Simulation summary

Within r2SCAN+rVV10, CdSnS (space group P2_1/m) is found to have an average volume per atom of 25 Å3/atom.

Within DFT-PBEsol, La3Al2Sn2 (space group Immm) is found to have an average volume per atom of 28 Å3/atom.

Within r2SCAN+rVV10, La16RePd15Sb32 (space group I-42m) is found to have an average volume per atom of 26 Å3/atom.

Cu2CdGeTe2Se2 (space group C2) was studied in r2SCAN+rVV10, where its average volume per atom equals 25 Å3/atom.

Within r2SCAN+rVV10, CaAl(HAsO4)(AsO4)·2H2O (space group P2_1) is found to have an average volume per atom of 12 Å3/atom.

Within r2SCANh, Ag16GaAl15Se8S24 (space group P1) is found to have an average volume per atom of 22 Å3/atom.

Cu2MgSiSe4 (space group Pmn2_1) was studied in r2SCAN+rVV10, where its average volume per atom equals 22 Å3/atom. Experiment gives it a volume of 21.98 Å³/atom (293 K, diffraction).

Sc3Al2B2 (space group Cmmm) was studied in DFT-r2SCAN, where its average volume per atom equals 15 Å3/atom.